Calculated properties

Compound & Space group & System & Functional & Remark & Volume [Å³ per atom] & expt. \\
\hline
SrFe2P4O14 & P-1 & ε_biax = +1.5% in the (001) plane & DFT (PBEsol) & not the ground state & 13 & unstrained SrFe2P4O14 (P-1): volume 12.15 Å³/atom (298 K, diffraction) \\
TiOHCl & Pmm2 & - & MS2 & doubtful & 12 & - \\
Ta3Nb3Sn2 & Pmm2 & - & DFT (PBEsol) & - & 18 & - \\
ordered Cd0.25Zn0.75O & Pm & - & DFT (PBE) & - & 13 & - \\
HfO2 & Pca21 & - & vdW-DF-C09 & - & 11 & HfO2 (P21/c): volume 11.53 Å³/atom (diffraction) \\
NaLiS & P63/mmc & - & DFT (PBE) & - & 18 & - \\
Al6N5As & P3m1 & - & DFT (PBE) & - & 13 & - \\
FePO3 & R3m & - & PET-OMat-S (machine-learned potential) & - & 14 & - \\
NbAs & Fm-3m & - & PET-OMAD-S (machine-learned potential) & - & 18 & NbAs (I41md): volume 17.39 Å³/atom (diffraction) \\
BaCa2PAs & P4mm & ε_biax = +1.6% in the (100) plane & SevenNet-l3i5 (machine-learned potential) & - & 38 & - \\
Ge2SiN4 & P2_1/m & -2% uniaxial strain parallel to [100] & DFT (PBEsol) & - & 12 & - \\
Si2CGe & P3m1 & at 2 gigapascals & DFT (PBEsol) & - & 15 & - \\